Computed values

Cs3Hf2Cl9 [P63/mmc, no. 194]
functional: r2SCAN+rVV10
net magnetic moment μ: 0.0 μ_B/atom

Li3LaAs2 [C2/m, no. 12], spin-unpolarized
functional: DFT-PBE
formation enthalpy: -0.9 eV per atom

Ca2RuO3Cl [Pmc21]
functional: DFT-HSE06
Eg^HSE06: 1.21 eV

Na2Co2S2Cl [I4/mmm, no. 139]
functional: r2SCAN+rVV10
remark: the magnetic order is undecided
net magnetic moment μ: 0.7 μ_B/atom

hexagonal GST-225 [P-3m1, no. 164]
functional: r2SCAN+rVV10
calculated band gap: 0.3 eV
measured: optical gap 0.5 eV (hexagonal)

Cs2Tl3Zn2F9 [I4/mmm]
functional: r2SCAN+rVV10
formation enthalpy: -2.5 eV per atom

RbBaI3 [Pnma]
functional: DFT-r2SCAN
mass density: 4.27 g/cm³
decomposition energy ΔEd (compound minus competing phases): 14 meV per atom
E_coh: 3.26 eV per atom

MoRuAs2 [P21/m]
functional: DFT-r2SCAN
net magnetic moment μ: 0.0 μ_B/atom

Cs2Au2SnS4 [Fddd]
functional: HSEsol
calculated band gap: 3.1 eV

Ca7Ru3 [P63mc]
functional: DFT-PBEsol
mass density: 3.78 g/cm³
N(EF): 0.67 per eV per atom

LiMg2AlF8 [P312, no. 149], gap: HSE06, wavelength: 200, thickness: 500
functional: r2SCAN with independent particles and HSE06's gap, at long wavelengths
independent-particle refractive index in the long-wavelength limit: 1.38
zero-frequency birefringence at the independent-particle level: 0.009

BaAg2PbS3 [R-3m, no. 166]
functional: DFT-HSE06
net magnetic moment μ: 0.0 μ_B/atom

CrRh6ZnC [F-43m, no. 216]
functional: DFT-PBE
formation enthalpy: -0.1 eV per atom

LaVO3 [Pnma]
functional: r2SCAN+rVV10
mass density: 6.63 g/cm³
E_coh: 6.90 eV per atom

LiCa4Ge2Si [I4/mcm, no. 140]
functional: DFT-r2SCAN
calculated band gap: 0.0 eV

ThRu3Be2 [P6/mmm, no. 191]
functional: DFT-PBEsol
calculated band gap: 0.0 eV

BaCd2(PO4)2 [R-3, no. 148]
functional: DFT-r2SCAN
V/N: 13 Å³/atom

CrVO4 [Cc]
functional: r2SCAN+U
calculated band gap: 0.9 eV
measured: CrVO4 (orthorhombic CrVO4-type (phase III), Cmcm): band gap 2.62 eV (powder, 300 K, optical absorption)

LiNd3YbNiO8 [Amm2, no. 38]
functional: a learned potential, on a structure that the potential relaxed and DFT didn't
equilibrium volume V0 from ML force field relaxation only (no DFT relaxation): 12.54 Å³/atom
MLIP formation energy (MLIP-relaxed structure, no DFT relaxation): -3.095 eV per atom
ΔE_MLIP vs. competing phases (MLIP-relaxed, not DFT-relaxed): 27 meV per atom

YNi3Be [Pm-3m, no. 221]
functional: DFT-r2SCAN
net magnetic moment μ: 0.1 μ_B/atom

Ba3Y2UO9 [P63/mmc, no. 194]
functional: DFT-r2SCAN
formation enthalpy: -3.4 eV per atom

barium metaphosphate [Pc, no. 7]
functional: DFT-r2SCAN
mass density: 3.62 g/cm³
E_coh: 5.58 eV per atom
measured: BaP2O6 (amorphous): density 3.66 g/cm³ (melt-quenched glass)

Mn2Rh3Ge [P-3m1, no. 164]
functional: DFT-r2SCAN
formation enthalpy: -0.6 eV per atom

SrCa2SbN [P4/mmm]
functional: DFT-r2SCAN
mass density: 4.11 g/cm³
decomposition energy ΔEd (compound minus competing phases): 21 meV per atom
E_coh: 3.88 eV per atom